DFT results

compound  symmetry  case  functional  remark  result  measured
tetragonal CsAuI3 perovskite  I4/mmm  on the r2SCAN+rVV10 structure  HSE  -  calculated band gap 0.76 eV  optical gap = 1.31 eV (distorted perovskite, optical reflectivity)
BiTeI  P3m1  on the r2SCAN+rVV10 structure  G₀W₀@r2SCAN  -  calculated band gap 1.85 eV  optical gap = 0.39 eV (295 K, absorption)
C-type Sc<sub>2</sub>O<sub>3</sub>  -  -  r²SCAN  -  electronic permittivity 4.25  electronic permittivity = 4 (from n squared)
A15 IrCr<sub>3</sub>  -  -  OFR2  in its own antiferromagnetic order  net moment 0.00 μB per atom  -
LiGaO2  Pna21  -  DFT-LDA  -  calculated band gap 3.43 eV  band gap = 5.2 eV
CdTmCsTe<sub>3</sub>  Cmcm  -  SCAN  -  energy of formation -1.20 eV per atom  -
Fe2P-type Ni<sub>2</sub>P  -  -  BEEF-vdW  -  spin moment of Ni 0.00 μB  -
orthorhombic CrAg<sub>2</sub>O<sub>4</sub>  -  -  revPBE+D3  D3 may have made this false  lattice constant a 10.057 Å; lattice constant b 6.933 Å; lattice constant c 5.603 Å  a = 10.065, b = 7.013, c = 5.538 Å (powder X-ray diffraction, on the paper's own axes)
KEuGeS4  P21  -  GGA-PBEsol  -  lattice constant a 6.590 Å; lattice constant b 6.507 Å; lattice constant c 8.667 Å; cell angle β 107.68 degrees  -
KInTe<sub>2</sub>O<sub>6</sub>  Pnma  r²SCAN-relaxed geometry  G₀W₀@HSE06  -  calculated least direct gap 5.34 eV  -
MnGdO<sub>3</sub>  Pnma  -  BEEF-vdW  -  energy of formation -2.67 eV per atom  -
BaCuB2O5  C2  -  HSEsol  -  lattice constant a 6.416 Å; lattice constant b 9.083 Å; lattice constant c 3.986 Å; cell angle β 96.21 degrees  a = 6.485, b = 9.165, c = 3.971 Å (on the paper's own axes)
Al<sub>2</sub>Be<sub>3</sub>Si<sub>6</sub>O<sub>18</sub> beryl  -  -  r2SCAN0  -  elastic constant C33 305 GPa; elastic constant C44 69.0 GPa; elastic constant C66 94.5 GPa  C33 = 257 GPa (beryl), C44 = 66.1 GPa (hexagonal, single crystal, 298 K), C66 = 97.25 GPa (beryl)
Na<sub>2</sub>Zn<sub>3</sub>Se<sub>4</sub>O<sub>12</sub>  C2/c  -  r2SCAN+D3  -  energy of formation -1.33 eV per atom  -
RuO<sub>2</sub>  Pa-3  -  optB86b-vdW  -  net moment 0.00 μB per atom  -
NiCO<sub>3</sub>  R-3c  -  revPBE  -  volume 9.6 Å³ per atom  volume = 9.05 Å³/atom (diffraction)
Ce<sub>2</sub>O<sub>3</sub>  P-3m1  -  PBE0  in its own antiferromagnetic order  net moment 0.00 μB per atom  -
rocksalt TmAs  -  -  PBE+D3  -  energy of formation -1.55 eV per atom  formation enthalpy = -72.8 kcal/mol (NaCl structure)
CuMg<sub>2</sub>  Fddd  -  revTPSS  -  energy of formation -0.06 eV per atom  formation enthalpy = -29.41 kJ/mol, or -0.1016 eV/atom (calorimetry)
sulvanite (VCu<sub>3</sub>S<sub>4</sub>)  -  -  HSE  -  highest phonon at Γ with LO-TO splitting 476 cm⁻¹  -
EuLi<sub>2</sub>GeS<sub>4</sub>  I-42m  r²SCAN-relaxed geometry  r2SCAN with independent particles and HSE06's gap, where absorption reaches 1 per μm  by direct transitions alone, 0.10 eV above the indirect gap  calculated optical gap 2.23 eV  band gap = 2.54 eV
magnesite (MgCO3)  R-3c  -  revPBE+D3  -  static permittivity 6.9  static permittivity = 8.1 (291 K, at 0.2 MHz)
BiTlTe<sub>2</sub>  R-3m  -  vdW-DF2  -  lattice constant a 4.748 Å; lattice constant c 24.797 Å  a = 4.526, c = 23.12 Å (X-ray diffraction)
Fe3Al  Fm-3m  -  optB86b-vdW  -  elastic constant C33 227 GPa; elastic constant C44 148 GPa; elastic constant C66 148 GPa  C44 = 131.7 GPa